Calculated properties

* Ge$_2$IrPtTaTi (No. 26): Boltzmann equation in r²SCAN off-diagonal fraction κ$_{OD}$/κ$_L$ at 300 K (BTE, r2SCAN) 2.35 %, average phonon linewidth-to-frequency ratio at 300 K from the Boltzmann transport equation with r2SCAN 1.12 %
* Ru2TiGe (Fm-3m): Boltzmann equation in r²SCAN off-diagonal fraction κ$_{OD}$/κ$_L$ at 300 K (BTE, r2SCAN) 0.00 %, average phonon linewidth-to-frequency ratio at 300 K from the Boltzmann transport equation with r2SCAN 0.30 %
* SrSiTeO6 (#149): Boltzmann equation in r²SCAN off-diagonal fraction κ$_{OD}$/κ$_L$ at 300 K (BTE, r2SCAN) 1.59 %, max-to-min anisotropy ratio of the phonon thermal conductivity at 300 K from r²SCAN BTE calculations 2.06, lattice thermal conductivity along the least conductive direction at 300 K (BTE, r2SCAN) 6.29 W/(m·K), average phonon linewidth-to-frequency ratio at 300 K from the Boltzmann transport equation with r2SCAN 0.94 %, Tr(κ$_L$)/3 (r2SCAN, T = 300 K) 10.74 W/(m·K)
* O$_8$Pt$_2$SnZn$_2$ (No. 6): Boltzmann equation in r²SCAN off-diagonal fraction κ$_{OD}$/κ$_L$ at 300 K (BTE, r2SCAN) 1.98 %, r2SCAN anisotropy ratio (max/min) of the lattice thermal conductivity κ$_L$ at 300 K 3.6, lattice thermal conductivity along the least conductive direction at 300 K (r2SCAN) 7.91 W/(m·K), average frequency-normalised phonon broadening at 300 K at the r2SCAN level 0.9 %, average lattice thermal conductivity at 300 K from the Boltzmann transport equation with r2SCAN 16.12 W/(m·K)
* FePS3 (C2/m): Boltzmann equation in r²SCAN+rVV10 off-diagonal fraction κ$_{OD}$/κ$_L$ at 300 K (BTE, r2SCAN) 7.96 %, average phonon linewidth-to-frequency ratio at 300 K from the Boltzmann transport equation with r2SCAN 3.79 %
* GeS$_2$ (No. 122): Boltzmann equation in r²SCAN off-diagonal fraction κ$_{OD}$/κ$_L$ at 300 K (BTE, r2SCAN) 1.02 %, max-to-min anisotropy ratio of the phonon thermal conductivity at 300 K from r²SCAN BTE calculations 1.36, lattice thermal conductivity along the least conductive direction at 300 K (BTE, r2SCAN) 6.57 W/(m·K), average phonon linewidth-to-frequency ratio at 300 K from the Boltzmann transport equation with r2SCAN 0.63 %, Tr(κ$_L$)/3 (r2SCAN, T = 300 K) 7.4 W/(m·K)
* half-Heusler CoSbTi: Boltzmann equation in r²SCAN off-diagonal fraction κ$_{OD}$/κ$_L$ at 300 K (BTE, r2SCAN) 0.38 %, max-to-min anisotropy ratio of the phonon thermal conductivity at 300 K from r²SCAN BTE calculations 1.00, lattice thermal conductivity along the least conductive direction at 300 K (BTE, r2SCAN) 24.97 W/(m·K), average phonon linewidth-to-frequency ratio at 300 K from the Boltzmann transport equation with r2SCAN 0.39 %, Tr(κ$_L$)/3 (r2SCAN, T = 300 K) 24.97 W/(m·K) [experiment: thermal conductivity = 25 W/(m K) (300 K)]
* Al$_2$C$_3$N$_6$ (No. 167): Boltzmann equation in r²SCAN off-diagonal fraction κ$_{OD}$/κ$_L$ at 300 K (BTE, r2SCAN) 4.69 %, max-to-min anisotropy ratio of the phonon thermal conductivity at 300 K from r²SCAN BTE calculations 1.48, lattice thermal conductivity along the least conductive direction at 300 K (BTE, r2SCAN) 12.83 W/(m·K), average phonon linewidth-to-frequency ratio at 300 K from the Boltzmann transport equation with r2SCAN 1.11 %, Tr(κ$_L$)/3 (r2SCAN, T = 300 K) 14.89 W/(m·K)